Computed values

1. Rh₃Pt (space group Cmmm): GGA-PBEsol intrinsic resistivity at 300 K 5.8 μΩ·cm
2. Mg₆Zn₂N (space group Fm3̄m): r²SCAN intrinsic resistivity at 300 K 9.0 μΩ·cm
3. ZrTaMo₂ (space group Fm3̄m), at the lattice parameters of ZrTaNb₂: GGA-PBEsol intrinsic resistivity at 300 K 16.0 μΩ·cm
4. AgPd (space group P4/nmm), superlattice with a 4 + 4 repeat: GGA-PBEsol intrinsic resistivity at 300 K 10.8 μΩ·cm
5. cubic ReO₃: r²SCAN intrinsic resistivity at 300 K 6.0 μΩ·cm [measured: resistivity 6.95 μΩ cm (300 K)]
6. Y₃RhIn₂Al₃ (space group P6̄2m): r²SCAN intrinsic resistivity at 300 K 25.6 μΩ·cm
7. ordered Hf₀.₅Zr₀.₅N (space group Pmma): GGA-PBEsol intrinsic resistivity at 300 K 14.3 μΩ·cm
8. YGa (space group Cmcm): GGA-PBEsol intrinsic resistivity at 300 K 50.4 μΩ·cm
9. Ti₂NbAl₃ (space group Cmmm): GGA-PBEsol intrinsic resistivity at 300 K 22.9 μΩ·cm
10. PtIr₃ (space group Cmmm): r²SCAN intrinsic resistivity at 300 K 8.1 μΩ·cm
11. Ni₅GeSi (space group P4/mmm): GGA-PBEsol intrinsic resistivity at 300 K 15.5 μΩ·cm
12. Cu2Al5 (space group C2/m): r²SCAN intrinsic resistivity at 300 K 5.1 μΩ·cm
13. Ti₃InC₂ MAX phase: r²SCAN intrinsic resistivity at 300 K 14.7 μΩ·cm
14. Pt₃In (space group Cmmm): GGA-PBEsol intrinsic resistivity at 300 K 11.8 μΩ·cm
15. WRh₅ (space group P6̄2m): r²SCAN intrinsic resistivity at 300 K 16.6 μΩ·cm
16. ZrNbGaC (space group P6₃mc): GGA-PBEsol intrinsic resistivity at 300 K 23.7 μΩ·cm
17. TaMo₅ (space group P4/mmm): GGA-PBEsol intrinsic resistivity at 300 K 5.3 μΩ·cm
18. Sc2S (space group P63/mmc): GGA-PBEsol intrinsic resistivity at 300 K 76.1 μΩ·cm
19. TaNb₂Mo (space group Immm), at the lattice parameters of HfNb₂Mo: GGA-PBEsol intrinsic resistivity at 300 K 14.6 μΩ·cm
20. Ni₂SnSb (space group P6̄m2), (0001) plane strained biaxially by -1.2%: GGA-PBEsol intrinsic resistivity at 300 K 8.5 μΩ·cm
21. MgLaPd₂Ge (space group I4̄m2): GGA-PBEsol intrinsic resistivity at 300 K 61.1 μΩ·cm
22. ε-NiIn (space group P6/mmm): GGA-PBEsol intrinsic resistivity at 300 K 8.0 μΩ·cm
23. PdTeSe (space group P3m1): GGA-PBEsol intrinsic resistivity at 300 K 19.8 μΩ·cm
24. AuPd3 (space group I4/mmm): GGA-PBEsol intrinsic resistivity at 300 K 10.1 μΩ·cm